Task: estimate the rVV10 result for 1T-VTe2 (P-3m1, no. 164) (applied [1-100]–[11-20] shear of +4.5%).
Answer: density of states within about 0.2 eV of the Fermi energy 0.731 states/eV per atom, average electron speed at the Fermi level 2.256 10⁵ m/s, degree of spin polarisation around E_F 67.81 %, largest atomic spin magnetic moment 1.368 μ_B, E_strain 1.227 meV/atom and shear stress τ 0.547 GPa

Task: estimate the rev-vdW-DF2 result for NiYB2 (Amm2, no. 38) (external pressure of 4 GPa).
Answer: density of states within about 0.2 eV of the Fermi energy 0.668 states/eV per atom and average electron speed at the Fermi level 2.618 10⁵ m/s

Q: What does r2SCAN meta-GGA give for ordered Hf0.5Zr0.5B (P4/mmm, no. 123)?
A: The density of states within about 0.2 eV of the Fermi energy is 0.532 states/eV per atom and the average electron speed at the Fermi level is 6.938 10⁵ m/s.

Q: What does SG4 give for Cu2AgAu3 (P4/mmm, no. 123) (constrained to the Pd3AgCu2 lattice)?
A: The density of states within about 0.2 eV of the Fermi energy is 0.258 states/eV per atom.

Experiment gives Ni0.5Pt0.5 (alloy, Fm-3m) an ordered moment of 0.28 μB (for Ni, magnetic diffuse neutron scattering).
Task: estimate the r2SCAN meta-GGA result for PtNi (R-3m).
Answer: density of states within about 0.2 eV of the Fermi energy 0.618 states/eV per atom, average electron speed at the Fermi level 5.454 10⁵ m/s, degree of spin polarisation around E_F -42.61 % and largest atomic spin magnetic moment 0.984 μ_B

Task: estimate the DFT (PBEsol) result for ordered CdSe0.6Te0.4 (Immm, no. 71).
Answer: density of states within about 0.2 eV of the Fermi energy 0.268 states/eV per atom

Q: What does r2SCAN-L give for AlTaPt2 (Pmm2) (on the lattice of MgTaPt2)?
A: The density of states within about 0.2 eV of the Fermi energy is 0.483 states/eV per atom and the average electron speed at the Fermi level is 4.470 10⁵ m/s.

Q: What does vdW-DF2 give for MgAgPdPt (Pmmm, no. 47)?
A: The density of states within about 0.2 eV of the Fermi energy is 0.398 states/eV per atom and the average electron speed at the Fermi level is 6.703 10⁵ m/s.

Task: estimate the optB88-vdW result for ZrWS2Se2 (P3m1, no. 156).
Answer: density of states within about 0.2 eV of the Fermi energy 0.300 states/eV per atom

Task: estimate the LDA+SOC result for Zr3N2 (R-3m, no. 166) (external pressure of 4.5 GPa).
Answer: density of states within about 0.2 eV of the Fermi energy 0.522 states/eV per atom

Task: estimate the r2SCAN meta-GGA result for InRu3Ta2 (P4/mmm, no. 123).
Answer: density of states within about 0.2 eV of the Fermi energy 0.676 states/eV per atom, Drude plasma energy ħω_p averaged over directions 3.463 eV, basal-plane Drude plasma energy ħω_p 4.193 eV, c-axis Drude plasma frequency 0.899 eV, (ρλ)_avg over directions 15.57 10⁻¹⁶ Ω m² and ρ_0λ within the basal plane 10.61 10⁻¹⁶ Ω m²

Task: estimate the r2SCAN meta-GGA result for Al2PdZr (Cmcm, no. 63).
Answer: density of states within about 0.2 eV of the Fermi energy 0.394 states/eV per atom